{"formula": "MgCd2Sb2", "sg": "P42/nmc", "xc": "HSE06 hybrid DFT", "calculated smallest valence-to-conduction band separation at the same k-point [eV]": 0.55}
{"formula": "gamma-magnesium orthogermanate", "case": "temperature: 300", "xc": "Boltzmann equation in r2SCAN", "lattice thermal conductivity (κxx + κyy + κzz)/3 at 300 K in r2SCAN [W/(m K)]": 34.2, "lattice thermal conductivity along the least conductive direction at 300 K (BTE, r2SCAN) [W/(m K)]": 34.17, "ratio of largest to smallest principal lattice thermal conductivity at 300 K from the phonon Boltzmann equation at the r²SCAN level": 1.00, "mean relative phonon linewidth at 300 K (BTE, r2SCAN) [%]": 0.80, "ratio of coherence conductivity κc to total lattice thermal conductivity κL at 300 K (BTE with the r2SCAN functional) [%]": 2.00}
{"formula": "orthorhombic WO2", "sg": "Pnma", "xc": "r2SCAN+U", "mean atomic volume [Å^3/atom]": 10.9, "experimental value": "WO2 (P21/c): volume 11.09 Å³/atom (diffraction)"}
{"formula": "HfW3", "sg": "Immm", "xc": "r2SCAN meta-GGA", "compression modulus [GPa]": 242}
{"formula": "La4YbSi3O13", "sg": "P63", "xc": "r2SCAN meta-GGA", "net spin moment [μ_B/atom]": 0.00}
{"formula": "PbHfO3", "sg": "R3c", "xc": "r2SCAN meta-GGA", "compression modulus [GPa]": 95, "experimental value": "PbHfO3 (orthorhombic perovskite, Pbam): bulk modulus 142 GPa"}
{"formula": "Zr4O5N2", "sg": "C2/c", "xc": "r2SCAN meta-GGA", "compression modulus [GPa]": 129}
{"formula": "tantalum", "sg": "P6/mmm", "xc": "r2SCAN meta-GGA", "volumetric mass density [g cm⁻³]": 16.11, "cohesive energy per atom [eV atom⁻¹]": 7.84, "density of states at the Fermi level [per eV per atom]": 0.858, "experimental value": "Ta (Im-3m): density 16.6 g/cm³ (bulk), cohesive energy 8.09 eV per atom"}
{"formula": "MgAl2Nb4O10", "sg": "Pnnm", "xc": "r2SCAN, Reuss's bound at 300 K", "r2SCAN Reuss-averaged bulk modulus at 300 K [GPa]": 156.5}
{"formula": "AlGeTe", "sg": "R-3m", "xc": "HSE06 hybrid DFT", "calculated smallest valence-to-conduction band separation at the same k-point [eV]": 1.26}
{"formula": "RhSbSe", "sg": "P213", "xc": "r2SCAN+rVV10", "net spin moment [μ_B/atom]": 0.00}
{"formula": "Mn2Ni8Ga3Al2Si", "sg": "P4mm", "xc": "r2SCAN meta-GGA", "compression modulus [GPa]": 176}
{"formula": "ZnGeTe2", "sg": "P3m1", "xc": "r2SCAN+rVV10", "compression modulus [GPa]": 44}
{"formula": "Ru3Rh", "sg": "R-3m", "xc": "r2SCAN meta-GGA", "volumetric mass density [g cm⁻³]": 12.41, "cohesive energy per atom [eV atom⁻¹]": 6.00, "density of states at the Fermi level [per eV per atom]": 0.99}
{"formula": "TaVO5", "sg": "Pnma", "xc": "r2SCAN+D4", "volumetric mass density [g cm⁻³]": 4.52, "energy relative to competing phases [meV per atom]": -25}
{"formula": "Hf2ReH", "sg": "Immm", "xc": "rev-vdW-DF2", "E_form [eV atom⁻¹]": -0.10}